At the DFT-r2SCAN level, VNbO5 (Pm) (+1.6% biaxial strain in the (001) plane) shows a calculated bandgap of 1.07 eV.
At the HSE06@PBE level, ordered Mg0.5Cd0.5S0.5Se0.5 (R3m) (uniaxial [0001] strain of +2.4%, laterally clamped) shows a calculated bandgap of 2.50 eV.
At the DFT-PBEsol level, Mg2WGeO6 (R3) shows a calculated bandgap of 1.96 eV.
At the DFT-HSE06 level, ordered Hf0.5Ti0.5O2 (Pc) shows a calculated bandgap of 4.60 eV. As measured, Hf0.5Ti0.5O2 (orthorhombic, Pbcn) has an optical gap of 3.42 eV (film, annealed, indirect allowed transition, XPS Hf:Ti 0.38:0.62, optical absorption).
According to HSEsol, rhombohedral chromium tribromide has a calculated bandgap of 2.82 eV. As measured, it has an optical gap of 1.48 eV (1.6 K, photoluminescence).
According to DFT-PBEsol, ScGaO3 (C2/m) (+3.38% shear strain between [001] and [010]) has a calculated bandgap of 3.43 eV.
According to PBE0@PBE, PbCl2 (lead chloride) (Cmce) (lattice fixed to that of PbBr2) has a calculated bandgap of 4.67 eV. When unstrained PbCl2 (orthorhombic, Pnma) is measured, the band gap is 4.88 eV (298 K).
According to DFT-PBEsol, Ba6In5N (R-3c) (biaxial ε∥ = -3.6%, (11-20) plane) has a calculated bandgap of 0.00 eV.
According to PBE+D3(BJ), In2GaNAs2 (Imm2) has a calculated bandgap of 0.00 eV.
At the SCAN level, WTaAl6 (C2/m) shows a calculated bandgap of 0.00 eV.
According to DFT (LDA), ordered ZnSe0.5Te0.5 (P3m1) has a calculated bandgap of 0.41 eV. When ZnSe0.5Te0.5 (alloy, F-43m) is measured, the band gap is 2.3 eV.
At the PBE+D3 level, NaBi (P4/mmm) shows a calculated bandgap of 0.00 eV. When it is measured, the band gap is 0 eV (a metal, no gap).